Simulation summary

Crystal & Space group & Case & Functional & Result & lab value \\
\hline
rhombohedral YHfC$_{2}$ & R$\bar{3}$m & - & GGA-PBEsol & density of states at the Fermi level 0.476 states/eV per atom; mean Fermi velocity 6.015 10⁵ m/s; shear modulus (Hill average) 116.1 GPa; Young's modulus (Hill average) 287.4 GPa; elastic constant C11 325.7 GPa; elastic constant C12 102.3 GPa & - \\
alpha-MnTe & P6$_{3}$/mmc & - & GGA-PBE & density of states at the Fermi level 0.092 states/eV per atom; largest spin moment on one atom 3.867 μB & ordered moment = 5 μB (NiAs type, for Mn) \\
WCu & Cmme & on the lattice of WAg & LDA & density of states at the Fermi level 0.496 states/eV per atom; mean Fermi velocity 4.884 10⁵ m/s & - \\
Cu & - & +2% uniaxial deformation along [111] & r²SCAN & density of states at the Fermi level 0.286 states/eV per atom; mean Fermi velocity 11.51 10⁵ m/s; energy relative to the unstrained cell 2.990 meV/atom; uniaxial stress, positive in tension 4.148 GPa & - \\
β-MnO$_{2}$ & P4$_{2}$/mnm & +1.2% biaxial strain parallel to (001) & GGA-PBEsol & density of states at the Fermi level 0.238 states/eV per atom; largest spin moment on one atom 2.139 μB; energy relative to the unstrained cell 3.536 meV/atom; mean in-plane stress, positive in tension 5.163 GPa & unstrained MnO2 (rutile, P42/mnm): ordered moment = 2.34 μB (for Mn, neutron scattering) \\
cubic Si$_{4}$Ge$_{3}$C & P$\bar{4}$3m & -3% biaxial strain parallel to (001) & GFN1-xTB (tight binding) & density of states at the Fermi level 0.171 states/eV per atom; energy relative to the unstrained cell 16.16 meV/atom; mean in-plane stress, positive in tension -4.429 GPa & - \\
MnCoNi6 & P4/mmm & -0.8% biaxial strain in the (001) plane & GGA-PBEsol & density of states at the Fermi level 1.110 states/eV per atom; spin polarisation near the Fermi level -64.43 %; largest spin moment on one atom 3.134 μB; energy relative to the unstrained cell 1.520 meV/atom; mean in-plane stress, positive in tension -2.467 GPa & - \\
monoclinic TiSnSe$_{4}$ & P2/m & - & r2SCAN+rVV10 & density of states at the Fermi level 0.259 states/eV per atom & - \\